Task: estimate the PBEsol result for Ga2Si2O7 (space group Fd-3m) (6 GPa).
Answer: volume 8.5 Å³ per atom

Task: estimate the PBEsol result for the sodium strontium vanadium oxide Na2SrV4O12 (space group P4/nbm).
Answer: volume 14.6 Å³ per atom
As measured, it has a volume of 14.77 Å³/atom (diffraction).

Q: What does PET-OMAD-S (machine-learned potential) give for zincblende BP?
A: The volume is 11.5 Å³ per atom.
In experiments on it, the volume is 11.77 Å³/atom (diffraction).

Q: What does PBE give for the yttrium scandium aluminum nitride YScAlN3 (space group Pmmm)?
A: The volume is 11.8 Å³ per atom.